{"compound": "In5N2As2Sb", "space_group": "No. 160", "method": "PET-MAD-S 1.6 (machine-learned potential)", "bulk modulus B [GPa]": 67}
{"compound": "ScAgS2", "space_group": "No. 156", "method": "HSE06", "density [g/cm3]": 4.286, "average nearest-neighbour interatomic distance [Å]": 2.518, "a [Å]": 3.784, "unit-cell parameter c [Å]": 6.779, "⟨d⟩ from the Sc site to its 6 NNs [Å]": 2.592}
{"compound": "CsRbCdNiF6", "space_group": "F-43m", "system": "spins alternating (111) planes", "method": "MS0", "remark": "doubtful: it includes the strain energy of another functional's geometry", "total energy minus that of the run with ferromagnetic starting moments [meV per Ni atom]": -11.38}
{"compound": "Na4TeO5", "space_group": "No. 79", "system": "+1% biaxial strain in the (110) plane, other dimensions held", "method": "r2SCAN", "CBM effective mass [m_e]": 0.50}
{"compound": "scheelite-type VLuO4", "space_group": "No. 88", "system": "-1.2% biaxial strain in the (110) plane", "method": "MACE-MPA-0 (machine-learned potential)", "volume per atom [Å^3/atom]": 11.6, "lab value": "unstrained VLuO4 (I41/amd): volume = 12.80 Å³/atom (298 K, diffraction)"}
{"compound": "Bi2MgBa2", "space_group": "No. 36", "system": "-0.8% uniaxial strain along [010]", "method": "r2SCAN", "theoretical bandgap energy [eV]": 0.85}
{"compound": "Ni4AgCuAl2", "space_group": "R-3m", "method": "PBEsol", "density [g/cm3]": 8.003, "average nearest-neighbour interatomic distance [Å]": 2.428, "a [Å]": 4.057, "unit-cell parameter c [Å]": 20.10, "⟨d⟩ from the Ni site to its 14 NNs [Å]": 2.660}
{"compound": "Ti5Pb", "space_group": "Cmmm", "method": "r2SCAN", "a [Å]": 4.098, "b lattice parameter [Å]": 13.23, "unit-cell parameter c [Å]": 4.035, "density [g/cm3]": 6.778, "average nearest-neighbour interatomic distance [Å]": 2.854, "shortest Ti–neighbor distance in the first coordination shell [Å]": 2.843}
{"compound": "GaPtCr", "space_group": "No. 156", "method": "PBEsol", "remark": "doubtful: the cell is unstable against strain in DFT", "elastic tensor component C11 [GPa]": 235.2, "elastic tensor component C12 [GPa]": 163.7, "elastic tensor component C13 [GPa]": 102.4, "elastic tensor component C33 [GPa]": 265.2, "elastic tensor component C44 [GPa]": 0.16}
{"compound": "TaZrI6", "space_group": "No. 162", "method": "r2SCAN+D3(BJ)", "remark": "doubtful: a missing or small moment may come from starting with too little spin, or none", "ΔEf [eV atom⁻¹]": -1.01}
{"compound": "Zr2N2O", "space_group": "I4/mmm", "system": "+3% biaxial strain in the (100) plane", "method": "LDA", "remark": "doubtful", "CBM effective mass [m_e]": 0.36}
{"compound": "Al3Co5", "space_group": "No. 156", "method": "PBEsol", "net magnetic moment μ [μB/atom]": 0.69}
{"compound": "Zr4N3", "space_group": "No. 160", "system": "+1.6% biaxial strain in the (0001) plane", "method": "r2SCAN", "energy difference ΔE with respect to the unstrained lattice [meV atom⁻¹]": 8.171, "average in-plane normal stress (+ tensile, − compressive) [GPa]": 5.887}
{"compound": "ZrMnLi2Se4", "space_group": "No. 10", "system": "spins alternating (010) planes", "method": "r2SCAN", "volume per atom [Å^3/atom]": 20.4}
{"compound": "YbKBr3", "space_group": "No. 221", "system": "+1.5% biaxial strain in the (111) plane", "method": "r2SCAN+SOC", "remark": "4f levels left out", "mh* (harmonic average over directions) [m_e]": 1.462}
{"compound": "BaCuZn3", "space_group": "Pm-3m", "method": "r2SCAN", "bulk modulus B [GPa]": 51}